Benchmark for Cs3Zr7BCl20 (R-3c)

Volume
- calculated, r2SCAN+rVV10: 25.89 Å³/atom
- lab: 26.29 Å³/atom (diffraction)